MgMn3Se3Te (P3m1) by v2-sregTM (remark: not the ground state) → magnetization M 1.9 μB per atom
SrHOCl (P63mc) by GGA-PBEsol (remark: without LO-TO splitting) → highest Γ-point phonon frequency 3632 cm-1
TiVSn2O8 (Immm) by DFT-LDA (remark: doubtful: it includes the strain energy of another functional's geometry) → E_f -2.4 eV per atom
Ga2Al2N3P (Cmm2) by PET-OMAD-S (machine-learned potential) → bulk modulus 148 GPa
CoPdNi2N (P4/mmm) by GGA-PBEsol (remark: not the ground state) → magnetization M 0.0 μB per atom
ZrNiZnAl (P-3m1) by BEEF-vdW → density of electronic states g(E) within roughly 0.2 eV on either side of the Fermi level 0.504 states/eV per atom
Sc2O2Se (P-3m1), -1% uniaxial strain along [0001] by SevenNet-l3i5 (machine-learned potential) → strain-induced change in total energy 0.652 meV/atom, stress along the uniaxial loading direction (positive for tension) -1.406 GPa
TiMnRhGe (F-43m), -0.8% biaxial strain in the (001) plane by GGA-PBEsol (remark: without LO-TO splitting) → highest Γ-point phonon frequency 270 cm-1
GaSeF (C2/m) by HSE06+D3(BJ) (remark: without LO-TO splitting) → highest Γ-point phonon frequency 555 cm-1
FrK4Br5 (Immm), +3.6% uniaxial strain along [010], other dimensions held by HSEsol → calculated bandgap 5.1 eV
VPd5Zn (P4/mmm) by GGA-PBEsol → bulk modulus 172 GPa
CsCaLaCl6 (P312) by DFT-LDA (remark: doubtful: it relaxed to a cell whose proportions differ from the given one's by over 8%) → bulk modulus 13 GPa
AlNbO4 (C2/c) by PET-OMat-S (machine-learned potential) → lowest zone-center optical phonon frequency (negative if imaginary) 171.1 cm-1, mean κ_lat (T = 300 K) 6.331 W/(m K), directionally averaged lattice thermal conductivity at 300 K without isotope scattering 6.333 W/(m K) [measured: AlNbO4 (C2/m): thermal conductivity 2 W/(m K) (polycrystal, 90.6% dense, 298 K, laser flash with DSC heat capacity)]
Nb2PbC (P63/mmc) by HSE12 (remark: without LO-TO splitting) → highest Γ-point phonon frequency 655 cm-1
Mg3Pt2Au (P4/mmm), +1.5% biaxial strain in the (110) plane by PET-OMAD-S (machine-learned potential) → strain-induced change in total energy 3.590 meV/atom, mean in-plane stress σ∥ (positive = tensile) 2.337 GPa
Mg2PdO4 (Cmmm) by SevenNet-l3i5 (machine-learned potential) → bulk modulus 97 GPa